Task: estimate the HSE06 result for orthorhombic CuBa$_2$O$_2$At in Pmmn.
Answer: calculated band gap 3.39 eV

Q: What does HSE06 give for Ca(NH2)2 in I41/amd?
A: The calculated band gap is 4.17 eV.

Q: What does HSE06 give for tetragonal ThSiTe in P4/nmm?
A: The calculated band gap is 0.00 eV.

Task: estimate the r2SCAN result for trigonal CaTiB$_2$O$_6$ in P$\bar{3}$1c.
Answer: calculated band gap 3.51 eV

Task: estimate the r2SCAN result for orthorhombic PdCaAs in Pnma.
Answer: calculated band gap 0.00 eV

Task: estimate the r2SCAN result for monoclinic AlTl$_2$BS$_4$ in C2.
Answer: calculated band gap 2.41 eV

Q: What does r2SCAN give for AcNiBC in P4/nmm?
A: The calculated band gap is 0.00 eV.

Task: estimate the HSE06 result for tetragonal HgIn$_2$Se$_4$ (mercury indium selenide) in I$\bar{4}$2m.
Answer: calculated band gap 1.37 eV
Experimentally, HgIn2Se4 (I-4) has a band gap of 1.58 eV (experimental column of Table 2).

Task: estimate the DD-r2SCANH with spin-orbit coupling result for orthorhombic Bi$_3$NaO$_4$Br$_2$ in Amm2.
Answer: calculated band gap 3.38 eV

Task: estimate the r2SCAN+rVV10 result for trigonal Sr$_9$Sb$_2$Se$_6$ in P$\bar{3}$1m.
Answer: calculated band gap 0.40 eV

Task: estimate the DD-r2SCANH with spin-orbit coupling result for ThBrF3 in Pnma.
Answer: calculated band gap 6.49 eV

Q: What does r2SCAN give for delta-uranium trioxide?
A: The calculated band gap is 1.84 eV.
In experiments on UO3 (Pm-3m), the band gap is 2.17 eV (experimental value quoted from Idriss).